With PBEsol+D3(BJ), we obtain for layered hexagonal aluminium nitride (at 10 GPa) a volume per atom of 9 Å³ per atom. In experiments on AlN (P63mc) at ambient pressure, the volume is 10.43 Å³/atom (diffraction). With PBEsol, we obtain for Ga2AlAs3 (space group I-4m2) a C33 of 108.5 GPa and a C44 of 53.47 GPa. With PBEsol, we obtain for InGa3Al2N6 (space group Cm) a directionally averaged hole effective mass (harmonic mean) of 0.548 m_e. Calculations on SrCaZn4Bi4 (space group P2/m) with SevenNet-l3i5 (machine-learned potential) yield a volume per atom of 29 Å³ per atom. With r²SCAN, we obtain for CaGa2 (space group P6/mmm) (started as P-3m1) (remark: doubtful: it includes the strain energy of another functional's geometry) a relative energy vs. the R-3m polymorph of -139.8 meV/atom. With r²SCAN, we obtain for delafossite ScCuO2 (space group R-3m) (at 1.5 GPa) a cell parameter a of 3.209 Å, a length of lattice vector c of 17.07 Å, a density of 4.595 g/cm^3 and a mean NN distance of 1.897 Å. Measurements on ScCuO2 (delafossite, R-3m) at ambient pressure find a = 3.22, c = 17.099 Å. Calculations on La2NiIn5Ga5 (space group I-4m2) (+0.8% biaxial strain in the (001) plane) with PBE yield a strain along the (001) plane normal of -0.606 %. With PBEsol, we obtain for Al3Zn (space group Pm-3m) a volume per atom of 16 Å³ per atom. Calculations on a sheet of WSnSe4 with r²SCAN (remark: doubtful: it includes the strain energy of another functional's geometry) yield a heat of formation of -0.3 eV atom⁻¹. With LDA, we obtain for beta-GaSe (space group P63/mmc) a theoretical band gap of 0.8 eV. In experiments on it, the band gap is 2.01 eV (295 K, photoluminescence peak). Calculations on Zr2Ti3N5 (space group R-3m) (+1.5% biaxial strain in the (0001) plane) with MACE-MPA-0 (machine-learned potential) yield a volume per atom of 11 Å³ per atom. Calculations on InFe3O6 (space group R3) (-2% biaxial strain in the (0001) plane) with PBEsol yield a theoretical band gap of 0.4 eV. With r²SCAN, we obtain for CdHg3S2Se2 (space group P3m1) (at 8 GPa) a volume per atom of 25 Å³ per atom. With PET-OMat-S+D3(BJ) (machine-learned potential), we obtain for GaAlSb2 (space group P3m1) (+1.5% uniaxial strain along [1-100], other dimensions held) a strain energy of 1.897 meV/atom and a stress along the uniaxial loading direction (positive for tension) of 1.380 GPa. With PBEsol, we obtain for MnP-type nickel monosilicide (space group Pnma) (+1% biaxial strain in the (001) plane) a volume per atom of 12 Å³ per atom. Experimentally, unstrained NiSi (Pnma) has a volume of 12.10 Å³/atom (diffraction). With PBEsol, we obtain for Mg3Zn2O5 (space group R-3m) (+2.25% shear strain between [1-100] and [11-20]) a strain energy of 1.554 meV/atom and a shear stress σs of 2.370 GPa. Calculations on HgZnS2 (space group P6_3mc) with LDA yield a theoretical band gap of 0.5 eV. With PBE, we obtain for HgTe (mercuric telluride) (space group P3_221) (-2% biaxial strain in the (0001) plane) a directionally averaged hole effective mass (harmonic mean) of 0.636 m_e, a strain energy of 1.623 meV/atom and a mean in-plane normal stress in the tension-positive convention of -0.402 GPa. Experimentally, unstrained HgTe (F-43m) has a hole mass of 0.5 m_e (density-of-states). With HSE06@PBE, we obtain for stishovite (silicon dioxide) a theoretical band gap of 7.5 eV. Experimentally, it has an optical gap of 8.75 eV (single crystal, 290 K, optical absorption threshold). Calculations on VPtS4 (space group P2/m) with rev-vdW-DF2 yield a mean V-site bond distance (CN = 6) of 2.385 Å. Calculations on LaIn3B4O12 (space group R32) with HSE06 yield a theoretical direct gap Eg,dir of 5.300 eV. With PET-OMAD-S (machine-learned potential), we obtain for Hf3Sb2S3 (space group P-62m) a min. optical phonon freq. at Γ (imag. as negative) of 83.58 cm-1. With CHGNet 0.3.0 (machine-learned potential), we obtain for vacancy-ordered double perovskite cesium hexachlorotellurate (+2% biaxial strain in the (001) plane, other dimensions held) a strain energy of 0.984 meV/atom and a mean in-plane normal stress in the tension-positive convention of 0.218 GPa. With PBE0@PBE, we obtain for CdZn2Se3 (space group P6_3mc) a theoretical band gap of 2.5 eV. With HSE06, we obtain for Mg4Sn3SiN8 (space group P3m1) a theoretical band gap of 0.9 eV. With LDA, we obtain for InScO3 (space group R32) (+2.25% shear strain between [1-100] and [0001]) a strain energy of 1.343 meV/atom and a shear stress σs of 1.596 GPa. Calculations on PtSiCSn (space group P3m1) with rev-vdW-DF2 yield a heat of formation of 0.1 eV atom⁻¹. Calculations on LaScAl2O6 (space group R32) (at 7.5 GPa) with PBEsol yield an electron effective mass m* of 2.01 m_e. Calculations on Sn2Si4C3Ge3 (space group P3m1) with LDA (remark: doubtful: it includes the strain energy of another functional's geometry) yield a heat of formation of 0.4 eV atom⁻¹. With r²SCAN, we obtain for TiNbMo4 (space group P2/m) (at 6 GPa) a longest Ti bond length in the first coordination shell of 3.123 Å and a relative volume change of -2.511 %. Calculations on MoWO5 (space group Cmmm) with PBEsol yield a volume per atom of 18 Å³ per atom. Calculations on a free-standing 2D crystal of WMoSe4 (+1.5% uniaxial strain in its plane, at right angles to a shortest lattice vector) with PBEsol (remark: without LO-TO splitting) yield an ω_max(Γ) of 341 cm-1.